Simulation summary

perovskite-type Mn4C in Pm-3m, +2.4% uniaxial strain along [001] by PBEsol (remark: doubtful) => average DOS within approximately ±0.2 eV of the Fermi level 0.812 states/eV per atom, maximum site-projected spin moment 3.194 μB, orbital contribution to the magnetic moment of the most magnetic element 0.021 μB, E_strained − E_unstrained 8.829 meV/atom, σ (uniaxial, tension positive) 11.21 GPa
InGa6As5Bi2 in Imm2, +2.25% biaxial strain in the (001) plane, other dimensions held by PBEsol => average DOS within approximately ±0.4 eV of the Fermi level 0.105 states/eV per atom, E_strained − E_unstrained 9.373 meV/atom, average in-plane stress (σxx + σyy)/2 (tensile > 0) 2.585 GPa
Au₃AsSe₄ in P4̄3m by MACE-MPA-0 (machine-learned potential) => Voigt–Reuss–Hill shear modulus 2.51 GPa, Young's modulus E in the Hill approximation 7.41 GPa, c11 55.91 GPa, c12 51.27 GPa, c44 2.65 GPa, Poisson's ratio νH in the Hill approximation 0.477
Hf₃Zr₃PtSb₂ in P6̄2m by LDA => average DOS within approximately ±0.2 eV of the Fermi level 0.654 states/eV per atom
TiPdAu₆ in C2/m by MS-B86bl (remark: doubtful: it includes the strain energy of another functional's geometry) => formation energy from the elements -0.25 eV/atom
C₈H₆N₂O₂Se₄ in P1̄, (100) biaxial strain, ε = -0.8% by LDA => hole effective mass mh* harmonically averaged over directions 0.459 m_e
SrHfO₃ in Cmcm, uniaxial strain ε = -2% along [100] by HSE06 => first-shell O bond distance (max.) 2.069 angstrom, mean transverse strain ε_trans 0.395 %
CsHgZn3As3 in Pmm2 by PBEsol => formation energy from the elements -0.18 eV/atom
TlPbI3 in Cmcm by r²SCAN (remark: doubtful) => hole effective mass mh* harmonically averaged over directions 0.758 m_e
AuSnSb in F4̄3m by vdW-DF-cx => Poisson's ratio νH in the Hill approximation 0.430, vL (polycrystal) 3.019 km/s, shear sound speed (polycrystalline) 1.058 km/s, Debye characteristic temperature from elastic data 120.1 K
SnGeS₃ in P2₁/c by r2SCAN+rVV10 => V/N 24.4 Å3/atom [lab value: volume = 24.47 Å³/atom (diffraction)]
Ba₂TlSbO₆ in P4/mmm, ordered, space group P4/mmm, 33% unlike pairs by r²SCAN => mass density 7.601 g/cc, mean nearest-neighbour (NN) spacing 2.215 angstrom